Computed values

PBEsol run on B2 MnPd (Pm-3m), +1.5% biaxial strain in the (001) plane, other dimensions held finished: magnetization M = 0.00 μB/atom
vdW-DF-cx run on Ag9 Au1 Ge1 In1 (Pm, No. 6) finished: density of states N(E) averaged over approximately EF ± 0.4 eV = 0.292 states/eV per atom
MACE-MPA-0 (machine-learned potential) run on Sn2CSi5 (Cmm2) finished: Hill-averaged shear modulus GH = 23.97 GPa, Young's modulus (Voigt–Reuss–Hill average) = 64.13 GPa, Poisson's ratio from the Hill-averaged bulk and shear moduli = 0.338, empirical Vickers hardness estimate = 3.620 GPa, polycrystalline longitudinal elastic wave velocity vl = 5.006 km/s, polycrystalline transverse sound velocity = 2.479 km/s
WC run on rock-salt potassium bromide (Fm-3m, No. 225) finished: theoretical minimum vertical band gap = 4.366 eV; vs measured: band gap 7.4 eV
rSCAN run on Mo1 Nb1 Se3 Te1 (P3m1, No. 156) (remark: doubtful: it includes the strain energy of another functional's geometry) finished: heat of formation = -0.71 eV/atom
PBEsol run on tetragonal perovskite BTO, +1.5% biaxial strain parallel to (001) finished: mean atomic volume = 12.8 Å³ per atom; vs measured: unstrained BaTiO3 (P4mm): volume 12.86 Å³/atom (diffraction)
HSE06@PBE run on orthorhombic molybdenum(VI) oxide finished: theoretical minimum vertical band gap = 4.269 eV; vs measured: MoO3 (orthorhombic alpha-MoO3, Pnma): smallest direct gap 3.2 eV (nanostructure, diffuse reflectance spectroscopy)
PBEsol run on LiCo6P4 (P-6m2) finished: density of states N(E) averaged over approximately EF ± 0.4 eV = 0.562 states/eV per atom
HSEsol run on tantala (Cmmm, No. 65), relaxed from P2/m finished: theoretical minimum vertical band gap = 4.064 eV; vs measured: Ta2O5 (Amm2): band gap 4.0 eV (powder, diffuse reflectance)
SevenNet-0 (machine-learned potential) run on F3 N3 Sb4 (C2/m, No. 12) finished: heat of formation = -0.57 eV/atom
PBEsol run on Al4 Ga1 Sb5 (Imm2, No. 44), -0.75% biaxial strain parallel to (010) finished: mean atomic volume = 28.9 Å³ per atom
PET-MAD-S 1.6 (machine-learned potential) run on C5 Mo1 Nb2 Ta2 (R-3m, No. 166), +1% biaxial strain parallel to (0001) finished: mean atomic volume = 11.2 Å³ per atom
vdW-DF2 run on iron(II) chloride (R-3m, No. 166), +1.5% biaxial strain parallel to (0001) finished: mean atomic volume = 23.3 Å³ per atom; vs measured: unstrained FeCl2 (R-3m): volume 21.91 Å³/atom (diffraction)
PBEsol run on rock-salt hafnium monocarbide (remark: without LO-TO splitting) finished: ω_max(Γ) = 450 cm^-1
PBEsol run on Cd1 S5 Zn4 (I-4m2, No. 119) finished: CBM effective mass = 0.15 mₑ
PBE run on Fe3CoPt3Ni5 (Pmm2), -2.25% biaxial strain in the (001) plane finished: magnetization M = 1.25 μB/atom